Compound; Symmetry; System; Method; V/N [A^3/atom]; expt.
TiSi3O8; C2; -; GGA-PBE; 17.4; -
hexagonal zinc telluride; P63mc; -; GGA-PBE; 29.5; volume 27.59 Å³/atom (diffraction)
In4SbAs2P; P-42m; -; PET-OMat-S (machine-learned potential); 30.5; -
WC-type niobium nitride; -; -1% uniaxial deformation along [0001]; GGA-PBEsol; 10.5; unstrained NbN (P-6m2): volume 10.44 Å³/atom (diffraction)
Rb2Sn2O5; P4/mmm; -1.2% uniaxial strain along [100]; SevenNet-0 (machine-learned potential); 16.9; -
gallium telluride; R3m; -; PBE+D3(BJ); 29.8; GaTe (C2/m): volume 29.94 Å³/atom (diffraction)
In2Al2PAs3; R3m; -1.6% biaxial strain in the (11-20) plane; GGA-PBEsol; 19.5; -
Ta3VO10; Pm; (001) biaxial strain, ε = -1.5%; GGA-PBEsol; 13.1; -